Computed values

Within DFT-PBE, orthorhombic Mg$_4$Zn$_3$O$_7$ (Imm2, no. 44) (+3% biaxial strain in the (010) plane) is found to have a volume of 10.2 Å³/atom. Within DFT-PBEsol, orthorhombic HfMoS$_5$ (Pmn2$_1$, no. 31) is found to have a volume of 25.2 Å³/atom. Within DFT (LDA), Ga2PAs (P3m1) (-3% biaxial strain in the (0001) plane) is found to have a volume of 19.9 Å³/atom. Within DFT-PBEsol, monoclinic niobium pentoxide (Nb$_2$O$_5$) (P2/m, no. 10) is found to have a volume of 13.7 Å³/atom. As measured, Nb2O5 (C2/c) has a volume of 11.91 Å³/atom (diffraction). cubic double perovskite strontium zinc tungstate was studied in DFT-PBEsol, where its volume equals 12.5 Å³/atom. In the lab, it shows a volume of 12.59 Å³/atom (diffraction). GaBAsSb (R3m) was studied in DFT-PBE, where its volume equals 20.3 Å³/atom. hexagonal MoCrS$_4$ (P-6m2, no. 187) was studied in PBE+D3(BJ), where its volume equals 16.5 Å³/atom. Within DFT-PBEsol, monoclinic ordered PtGe$_{0.5}$Si$_{0.5}$ (P2$_1$/m, no. 11) is found to have a volume of 15.6 Å³/atom. Within SevenNet-0 (machine-learned potential), rhombohedral Ru$_2$CoNiGe$_4$ (R-3m, no. 166) (remark: doubtful: it relaxed to a cell whose proportions differ from the given one's by over 8%) is found to have a volume of 13.6 Å³/atom. NiO (P42/mmc) was studied in DFT-PBE, where its volume equals 10.1 Å³/atom. In experiments on NiO (Fm-3m), the volume is 9.12 Å³/atom (diffraction). monoclinic AlB$_5$As$_6$ (Pm, no. 6) (+1% biaxial strain in the (100) plane) was studied in GFN1-xTB (tight binding), where its volume equals 14.6 Å³/atom. Within DFT-PBEsol, tetragonal CoNi$_3$ (I4/mmm, no. 139) (+2% uniaxial strain along [001]) is found to have a volume of 10.5 Å³/atom. Within PET-OMAD-S (machine-learned potential), Ge3SiO8 (P2) (-1.5% biaxial strain in the (100) plane) is found to have a volume of 8.7 Å³/atom. 21R-SiC (R3m) (+0.5% biaxial strain in the (11-20) plane) was studied in DFT (LDA), where its volume equals 10.3 Å³/atom. As measured, unstrained SiC (P3m1) has a volume of 10.34 Å³/atom (diffraction). antiperovskite ZnCNi$_3$ was studied in DFT (LDA), where its volume equals 10.0 Å³/atom. Within SevenNet-l3i5 (machine-learned potential), trigonal CrMnAs$_2$ (P-3m1, no. 164) is found to have a volume of 16.3 Å³/atom.